Task: estimate the r2SCAN+rVV10 result for low-temperature Ru$_2$Ge$_3$.
Answer: net moment 0.00 μB/atom

Task: estimate the r2SCAN+rVV10 result for RbCl$_3$ (R$\bar{3}$m).
Answer: mean electron mass 1.39 m_e

Task: estimate the DD-RSH-CAM with spin-orbit coupling result for CaCd$_2$P$_2$ (P$\bar{3}$m1).
Answer: computed excess of the least direct gap over the band gap by DD-RSH-CAM 0.00 eV

Task: estimate the r2SCAN+rVV10 result for Tl4AuI3 (Im-3m).
Answer: volume 33.8 Å³/atom

Task: estimate the PBEsol, quasi-harmonic to first order result for ScNb$_4$GaSi$_3$ (Pc).
Answer: mean linear thermal expansion from 300 to 1000 K by PBEsol 7.7 10⁻⁶/K, mean linear thermal expansion at 300 K by PBEsol 7.0 10⁻⁶/K, mean Grüneisen parameter at 300 K by PBEsol 1.54 and thermal pressure coefficient at 300 K by PBEsol 3.48 MPa/K

Q: What does DFT (r2SCAN) give for YPS (Pnma)?
A: The density is 4.20 g/cm³, the energy above competing phases is -41 meV/atom and the cohesive energy is 5.29 eV/atom.

Q: What does HSE06 with spin-orbit coupling give for defect chalcopyrite CdIn$_2$Te$_4$ (I$\bar{4}$)?
A: The computed band gap is 1.36 eV.
Measurements on it find a band gap of 1.15 eV (indirect).

Q: What does DFT (PBE) give for Na4TlSe (Cmcm)?
A: The density is 3.68 g/cm³, the energy above competing phases is 31 meV/atom, the cohesive energy is 2.05 eV/atom and the states at Fermi level is 0.17 per eV per atom.

Task: estimate the r2SCAN+rVV10 result for TlAgSe (F-43m).
Answer: lowest optical vibration at Γ 65 cm⁻¹ and top vibration frequency 103 cm⁻¹

Task: estimate the DFT (PBEsol) result for Zr$_2$AlC MAX phase (P6$_3$/mmc).
Answer: resistivity at 300 K of a square wire 8 nm wide 25.5 μΩ cm

Task: estimate the hybrid DFT (HSE06) result for AgCrS2 (R3m).
Answer: computed least direct gap 2.57 eV

Q: What does DFT (r2SCAN) give for SrZn$_2$O$_3$ (Immm)?
A: The net moment is 0.00 μB/atom.

Q: What does r2SCAN, from the optical spectrum give for SrBe$_2$Ge$_2$ (P4/nmm)?
A: The plasma energy of the free electrons is 5.22 eV.

Q: What does r2SCAN+rVV10 give for Cs$_2$TlBiF$_6$ (I4/m)?
A: The volume is 22.4 Å³/atom.
As measured, Cs2TlBiF6 (Fm-3m) has a volume of 23.01 Å³/atom (diffraction).

Q: What does r2SCAN, of the electrons alone give for P$_2$Se$_2$S (P1)?
A: The refractive index is 2.575 and the birefringence is 0.787.

Task: estimate the DFT (r2SCAN) result for CaPbSn (R3m).
Answer: density 6.19 g/cm³, energy above competing phases 45 meV/atom, cohesive energy 3.20 eV/atom and states at Fermi level 0.16 per eV per atom